KBa2BiO5 [No. 71], -0.5% biaxial strain parallel to (010) / MACE-MPA-0 (machine-learned potential) / mean atomic volume: 20 A^3/atom
ZrAuF6 [No. 225] / r²SCAN / mean atomic volume: 19 A^3/atom
TaRuFeIn [No. 216] / HSE12s / mean atomic volume: 15 A^3/atom
ordered Hf3Te0.75S0.25 [No. 1] / HSE / calculated energy band gap: 0.0 eV
Hf3GeO8 [Cmmm] / r²SCAN / mean atomic volume: 10 A^3/atom
ordered GeSe0.25Te0.75 [No. 8] / r²SCAN / formation energy from the elements: -0.1 eV atom⁻¹
hexagonal WC / HSE (remark: doubtful: it includes the strain energy of another functional's geometry) / formation energy from the elements: -0.2 eV atom⁻¹; vs lab value: formation enthalpy = -38 kJ/mol (298 K)
CsRb3Mn2Sb4 [Amm2] / MACE-MPA-0 (machine-learned potential) / mean atomic volume: 38 A^3/atom
Nb6Cu7 [No. 166] / HSE / calculated energy band gap: 0.0 eV
Mn2Rh3Ge [No. 164], at p = 6 GPa / rVV10 / mean atomic volume: 14 A^3/atom
MoRe2B4 [No. 71] / PET-OMat-S (machine-learned potential) (remark: without LO-TO splitting) / highest Γ-point phonon frequency: 773 1/cm
Ba4CrCuF12 [No. 12] / GGA-PBEsol / mean atomic volume: 16 A^3/atom
Hf [R-3m] / PET-MAD-S 1.6 (machine-learned potential) / mean atomic volume: 22 A^3/atom; vs lab value: Hf (P63/mmc): volume = 22.38 Å³/atom (diffraction)
Ni5Co2SiGe3 [No. 156] / MACE-MPA-0 (machine-learned potential) / bulk modulus B0: 162 GPa
WNi8 [No. 139] / GGA-PBEsol / density of electronic states g(E) within roughly 0.2 eV on either side of the Fermi level: 1.216 states/eV per atom / G_VRH: 103.6 GPa / VRH-averaged elastic modulus E: 272.9 GPa / elastic constant C11: 419.6 GPa / elastic constant C12: 116.5 GPa / elastic constant C13: 208.3 GPa
Cr3Co4 [I4/mmm] / GGA-PBEsol (remark: doubtful: it relaxed to a cell whose proportions differ from the given one's by over 8%) / mean atomic volume: 11 A^3/atom
Rb3TaSeTe3 [No. 160] / PET-OMat-S (machine-learned potential) / formation energy from the elements: -0.9 eV atom⁻¹
UPt4Cd [No. 216] / PET-OMat-S (machine-learned potential) (remark: not the ground state) / bulk modulus B0: 167 GPa
RbPbBi [No. 186] / PET-MAD-S 1.6+D3(BJ) (machine-learned potential) / elastic constant C44: 16.31 GPa / isotropic Poisson ratio (VRH): 0.258 / longitudinal sound velocity vl (polycrystalline): 2.350 km/s / isotropic aggregate VS: 1.343 km/s / elastic-constant Debye temperature TD: 128.7 K
InBi4Se7 [No. 164], +1% biaxial strain parallel to (0001) / r²SCAN-L (remark: doubtful: the average over energy may be far from the value at the Fermi level itself, and can even change the other way) / density of electronic states g(E) within roughly 0.4 eV on either side of the Fermi level: 0.243 states/eV per atom
Cd5MnPt6 [Immm] / r²SCAN / mean atomic volume: 17 A^3/atom
Sc2TiN3 [P-3m1] / TM (remark: doubtful: it includes the strain energy of another functional's geometry) / formation energy from the elements: -2.0 eV atom⁻¹
ordered TiSi0.5Ge0.5O4 [No. 51] / DD-r²SCANH / calculated energy band gap: 3.2 eV
Ba2ZrSnO6 [No. 123] / HISS (remark: doubtful) / hole eff. mass (directional harmonic avg.): 1.115 m0